Simulation summary

* SiGe3C in Imm2: DFT-PBEsol volume 17.3 Å³/atom
* RuSi (ruthenium monosilicide) in Pmmn: MS-B86bl volume 13.2 Å³/atom
* C6N6O3 in P2_1/c, under 4 GPa pressure: r2SCAN+D3(BJ) volume 10.8 Å³/atom [lab value: C6N6O3 (P21/c) at ambient pressure: volume = 13.90 Å³/atom (293 K, diffraction)]
* IrCo4Ag intermetallic in P3m1: DFT-HSE06 volume 13.6 Å³/atom
* YTaN2O in P4mm, under 5 GPa pressure: PET-MAD-S 1.6+D3(BJ) (machine-learned potential) volume 12.9 Å³/atom
* CrAl3 intermetallic in I4/mmm, uniaxial strain ∥ [001]: -1%: DFT (LDA) (remark: not the ground state) volume 13.7 Å³/atom
* TaIrCu4 intermetallic in F-43m: DFT-PBEsol volume 12.4 Å³/atom
* Cu6Al in R-3: DFT-r2SCAN volume 11.9 Å³/atom
* IrInF6 in R-3m: optPBE-vdW (remark: doubtful: it relaxed to a cell whose proportions differ from the given one's by over 8%) volume 17.3 Å³/atom
* Ta2WB6 in R-3m, +2% uniaxial strain along [11-20]: PET-OMat-S (machine-learned potential) volume 9.2 Å³/atom
* Ta5Ge2C3 in R-3m: PET-OMAD-S (machine-learned potential) volume 13.3 Å³/atom
* C26H12F2N2O4 in P2_1/c, under 1 GPa pressure: r2SCAN+D3(BJ)-ATM (remark: doubtful: the cell isn't fully relaxed) volume 9.5 Å³/atom [lab value: C26H12F2N2O4 (P21/c) at ambient pressure: volume = 10.64 Å³/atom (295 K, diffraction)]
* ordered Cd0.125Zn0.875 in Fm-3m: DFT-HSE06 volume 16.2 Å³/atom
* BaSrAg2Au2Sn2Se8 in P2, (001) plane strained biaxially by -1%: DFT-HSE06 volume 28.9 Å³/atom
* PtCu5Al in R3m: DFT-r2SCAN volume 12.7 Å³/atom
* magnesium cadmium telluride (MgCd2Te3) in C222, C222-type order, 13% pairs of dissimilar atoms: DFT-r2SCAN volume 31.0 Å³/atom
* hafnium antimonide (HfSb) in P2_13: rev-vdW-DF2 volume 22.0 Å³/atom
* Ti7In intermetallic in Cmmm, under 3 GPa pressure: DFT-PBEsol volume 16.7 Å³/atom
* Cu4As6N12O in I-43m: MACE-MPA-0 (machine-learned potential) volume 12.7 Å³/atom
* VSSe in Cm: rev-vdW-DF2 volume 18.4 Å³/atom
* C4H7BrINTe2 in Cc: DFT-PBEsol volume 15.9 Å³/atom
* L12 PdCu3, uniaxial strain ∥ [001]: -2%: EAM (force field) volume 12.7 Å³/atom [lab value: unstrained PdCu3 (Pm-3m): volume = 12.56 Å³/atom (diffraction)]
* Fr2PdF6 in Fm-3m: DFT-PBEsol volume 21.0 Å³/atom
* CoAu5 intermetallic in P4/mmm, (001) plane strained biaxially by +1.5%: EAM (force field) volume 16.0 Å³/atom